TaSn2 in Fddd by PBEsol => shear modulus of elasticity 56 GPa, tensile modulus 144 GPa
PtGaO4 in Cmmm by r2SCAN => shear modulus of elasticity 88 GPa, tensile modulus 232 GPa
alpha-BaZr(PO4)2 by HSE06 => theoretical min. direct gap 6.22 eV
Mg3CoV16O36 in I4 by r2SCAN+U => net magnetization 0.0 μB/atom
BaTb2PdO5 in P4/mbm by GW (G0W0 from r2SCAN) (remark: 4f levels left out) => theoretical E_gap 4.1 eV
Sm6NpO12 in R-3, (0001) facet by r2SCAN => surface energy per unit area 0.9 J m-2
YTa2N4 in Cmcm by HSE06 => theoretical E_gap 0.0 eV
In7SnV8O28 in C2 by r2SCAN+U (remark: the magnetic order is undecided) => maximum magnetic moment on an individual atom 1.25 μ_B, Js 0.02 T, absolute spin polarisation at the Fermi level 100 %, E(lowest non-FM order) − E(FM) -2 meV per magnetic atom
OsTe2 in Pnnm by HSE06 => theoretical min. direct gap 1.58 eV, theoretical energy gap including spin-orbit interaction 1.06 eV
fluorite-type AuIn2 by r2SCAN => average volume per atom 24 Å³/atom [expt.: volume = 22.91 Å³/atom (diffraction)]
CrVMoO7 in P-1 by r2SCAN+U => average volume per atom 14 Å³/atom [expt.: volume = 13.91 Å³/atom (153 K, diffraction)]
Mg6GaSn2 in P-62m by r2SCAN => heat of formation -0.2 eV atom⁻¹
chalcopyrite lithium indium ditelluride in I-42d by r2SCAN+rVV10 => heat of formation -0.7 eV atom⁻¹
CaAg2Ga in Pnma, (100) facet by r2SCAN => work function 2.8 eV
AgTaWO6 in R3 by r2SCAN+rVV10 => heat of formation -2.3 eV atom⁻¹
Zn3MoN4 in Pmn21 by r2SCAN => heat of formation -0.4 eV atom⁻¹
ordered BaHf0.0625Zr0.75Ti0.1875O3 in I4mm by r2SCANh => heat of formation -3.6 eV atom⁻¹
ferrous telluride in Cmme, (001) facet by r2SCAN+rVV10 => surface energy per unit area 0.2 J m-2
Ca2Ti2O5Br2 in I4/mmm by the study of doping limits (r2SCAN+rVV10, against HSE06's band edges) => E_CBM − E_pin for n-type doping -0.25 eV, p-type doping limit relative to the valence band maximum 1.34 eV
rock-salt strontium monoxide in Fm-3m by r2SCAN => elongation of the equilibrium crystal habit 1, equilibrium morphology flatness 1, fraction of the Wulff shape covered by the predominant {hkl} family 100 %, area-averaged γ of the equilibrium crystal shape (ECS) 0.624 J m-2, formation energy of a 5 nm nanoparticle -2.876 eV atom⁻¹, degree of sphericity of the equilibrium crystal habit 0.81
Co6Si2B in P-62m by r2SCAN => stabilisation energy of non-collinear magnetic order with respect to the lowest-energy collinear order 0.0 meV per magnetic atom, energy gain of noncollinear order at fixed geometry 4.4 meV per magnetic atom, noncoplanar energy gain ΔE vs. the lowest collinear or coplanar spin arrangement 0.0 meV per magnetic atom, energy gain ΔE of the lowest spin order identified, collinear or noncollinear, vs. the candidate's own order 0.0 meV per magnetic atom, net moment per magnetic atom from an unconstrained noncollinear calculation 0.00 μ_B, magnetization allowing for noncollinear spins 0.00 T
YNiAl in P-62m by r2SCAN => crystal density 5.35 g/cm3, formation energy with respect to competing phases 8 meV/atom, cohesive energy of the solid 4.71 eV atom⁻¹, electronic DOS g(EF) 0.78 per eV per atom
Ca2Hf3O8 in C2/m, interstitial Fe by r2SCAN, against HSE06's band edges => donor depth below Ec 1.00 eV, acceptor charge transition level referenced to the VBM 5.28 eV, ionisation energy of the defect's deepest level with respect to the closer band edge 2.02 eV
CaCo2P2 in I4/mmm, (103) facet by RPBE => Ead of O using RPBE -0.96 eV